BaYCo2O5 (Pmma): calculated and measured properties

Volume
- calculated, DFT-r2SCAN: 12.51 Å³/atom
- expt.: 12.52 Å³/atom (diffraction)